When LaCoPb (space group P4/nmm, No. 129) is calculated with PBEsol+SOC, the computed band gap is 0.00 eV.

When rock-salt CsCl is calculated with DFT-PBEsol, the computed band gap is 4.88 eV. As measured, CsCl (Pm-3m) has a band gap of 8.2 eV.

When BaSr3O3 (space group Imm2) (-1% biaxial strain in the (001) plane) is calculated with DFT-PBEsol, the energy relative to the unstrained cell is 0.655 meV/atom and the mean in-plane stress, positive in tension is -0.352 GPa.

When RuNi2Al3 (space group P-3m1, No. 164) (-0.75% (11-20) biaxial strain) is calculated with HSEsol, the computed band gap is 0.00 eV.

When Ga2PSb (space group P3m1, No. 156) (P3m1 chemical order, 12% hetero-pairs) is calculated with SevenNet-0 (machine-learned potential), the energy of formation is -0.22 eV/atom.

When LuMn6Se8 (space group Fm-3m, No. 225) (under uniaxial strain of -1% in the [111] direction) is calculated with DFT-PBEsol (remark: not the ground state), the lattice constant a is 11.88 Å, the density is 4.497 g/cm³, the mean distance to the nearest neighbour is 2.506 Å, the shortest distance from Se to its first shell of neighbours is 2.476 Å, the longest distance from Se to its first shell of neighbours is 2.489 Å and the mean transverse strain is 0.409 %.

We ran optB88-vdW on Ni5PbAs (space group P4/mmm) (remark: doubtful: it includes the strain energy of another functional's geometry) and found that its energy of formation is -0.01 eV/atom.

We ran BEEF-vdW on BiSbOS2 (space group P4/nmm) and found that its mean electron mass is 0.13 m_e.

When RbScGaF7 (space group Immm, No. 71) is calculated with SevenNet-l3i5+D3(BJ) (machine-learned potential), the transverse speed of sound in a polycrystal is 2.996 km/s and the elastic Debye temperature is 416.4 K.

We ran vdW-DF2 on LaHAt2 (space group R3m, No. 160) and found that its volume is 35.3 Å³/atom.

When Hf6MnAsP (space group P-6, No. 174) ((10-11)-layered antiferromagnetic order) is calculated with optPBE-vdW (remark: doubtful), the net moment is 0.00 μB/atom.

We ran SCAN+rVV10 on CH7N7O4 (space group Pc, No. 7) and found that its volume is 8.6 Å³/atom. In the lab, it shows a volume of 9.59 Å³/atom (293 K, diffraction).

We ran rev-vdW-DF2 on SnSi3O6 (space group R3, No. 146) (remark: without LO-TO splitting) and found that its top optical phonon is 665 cm-1.

We ran DFT (r2SCAN) on NaBiCl6 (space group R-3m, No. 166) (remark: doubtful) and found that its hole mass (harmonic mean over directions) is 1.768 m_e.

When L10 PtFe (space group P4/mmm) is calculated with DFT-PBEsol (remark: not the ground state), the density of states within about 0.4 eV of the Fermi level is 1.160 states/eV per atom and the largest spin moment on one atom is 2.784 μB. When it is measured, the ordered moment is 2.8 μB (for Fe, by neutron diffraction, on a bulk sample).

When hexagonal WC is calculated with HSEsol, the computed band gap is 0.00 eV. When WC (P-6m2) is measured, the band gap is 0 eV (a metal, no gap).